Simulation summary

Compound  Symmetry  Case  Method  Remark  Result  measured
α-Si$_{3}$N$_{4}$  -  -0.5% biaxial strain in the (10-10) plane  SevenNet-0 (machine-learned potential)  -  volume 10.6 Å³ per atom  unstrained Si3N4 (P31c): volume 10.49 Å³/atom (diffraction)
iron chloride (FeCl$_{2}$)  C2/m  -3% biaxial strain in the (001) plane  rev-vdW-DF2  not the ground state  largest spin moment on one atom 3.417 μB; energy relative to the unstrained cell 10.86 meV/atom; mean in-plane stress, positive in tension -2.823 GPa  unstrained FeCl2 (CdCl2 type, R-3m): ordered moment 4.5 μB (for Fe, extrapolated to 0 K)
CoZn2O3  Cm  -  SevenNet-l3i5 (machine-learned potential)  -  shear modulus (Hill average) 29.44 GPa; Young's modulus (Hill average) 81.52 GPa; Poisson's ratio (Hill average) 0.385; longitudinal speed of sound in a polycrystal 5.442 km/s; transverse speed of sound in a polycrystal 2.356 km/s; elastic Debye temperature 342.3 K  -
indium gallium aluminum phosphide (InGa$_{2}$Al$_{3}$P$_{6}$)  Cm  -  GFN1-xTB (tight binding)  -  volume 22.4 Å³ per atom  -
ordered In$_{0.5}$Ga$_{0.5}$S  P-6m2  -  MACE-MPA-0+D3(BJ) (machine-learned potential)  -  lowest optical phonon at the zone centre (negative if imaginary) 25.11 cm⁻¹  -
InGaNAs  Pmm2  -  PBE  -  formation energy 0.03 eV per atom  -
molybdenum sulfide (MoS$_{2}$)  -  2D sheet, -1.5% uniaxial strain along a shortest lattice vector  GFN1-xTB (tight binding)  -  hole mass (harmonic mean over directions) 1.184 m_e; energy relative to the unstrained cell 1.782 meV/atom; uniaxial stress, positive in tension -1.248 N/m  -
intermetallic Mn$_{5}$Cu$_{3}$  I4/mmm  -  PBEsol  not the ground state; doubtful  magnetic moment 0.89 μB per atom  -
ScTaO4  P-4m2  -  GW (G₀W₀@PBEsol)  -  calculated band gap 4.04 eV  -
iron carbide (Fe$_{3}$C)  Pnma  -  revPBE  -  density of states within about 0.4 eV of the Fermi level 0.795 states/eV per atom; spin polarisation near the Fermi level -16.09 %; largest spin moment on one atom 1.988 μB  -
α-Mg$_{2}$SiO$_{4}$  -  -  r2SCAN  -  longest distance from Si to its first shell of neighbours 1.659 Å  -
strontium lead chloride (SrPbCl$_{4}$)  R-3m  -  PET-MAD-S 1.6 (machine-learned potential)  -  bulk modulus 41 GPa  -
ordered In$_{0.25}$Ga$_{0.75}$S  P3m1  -  HSE06@PBE  -  calculated band gap 2.18 eV  -
ordered Si$_{0.5}$Ge$_{0.5}$  P-3m1  -  LDA  -  volume 20.8 Å³ per atom  -
titanium tungsten oxide (TiWO$_{5}$)  Amm2  -  PET-OMat-S (machine-learned potential)  -  lowest optical phonon at the zone centre (negative if imaginary) -366.9 cm⁻¹  -
Sn2S3Se  P3m1  -2.4% biaxial strain in the (0001) plane  PBE+D3(BJ)  -  volume 22.7 Å³ per atom  -
VSSe  P3m1  +0.8% biaxial strain in the (0001) plane  PBE+D3(BJ)  doubtful  density of states within about 0.2 eV of the Fermi level 0.628 states/eV per atom; largest spin moment on one atom 0.533 μB  -
Ru2C3  P63/mmc  -  PBEsol  -  density 8.698 g/cm³; mean distance to the nearest neighbour 1.865 Å; lattice constant a 2.649 Å; lattice constant c 14.97 Å; mean distance from the C site to its first shell of neighbours 1.813 Å  -
aluminum tantalum oxide (AlTaO$_{4}$)  C2/c  +2.25% biaxial strain in the (001) plane, other dimensions held  rev-vdW-DF2  -  calculated band gap 3.23 eV  -
rubidium chromium fluoride (Rb$_{2}$CrF$_{6}$)  Fm-3m  +2% biaxial strain in the (001) plane  MACE-MPA-0 (machine-learned potential)  -  energy relative to the unstrained cell 0.323 meV/atom; mean in-plane stress, positive in tension 0.187 GPa  -
ordered AlP$_{0.5}$Sb$_{0.5}$  R3m  at 0.5 GPa  MACE-MPA-0 (machine-learned potential)  -  volume 24.5 Å³ per atom  -
copper selenide (CuSe)  F-43m  -  PET-OMat-S (machine-learned potential)  -  bulk modulus 71 GPa  -
intermetallic PtCu$_{2}$Al$_{3}$  P4/mmm  -  r2SCAN  -  volume 13.5 Å³ per atom  -
calcium titanium manganese oxide (Ca$_{2}$Ti$_{2}$MnO$_{8}$)  C2/m  -  PET-OMat-S (machine-learned potential)  -  lowest optical phonon at the zone centre (negative if imaginary) 87.33 cm⁻¹  -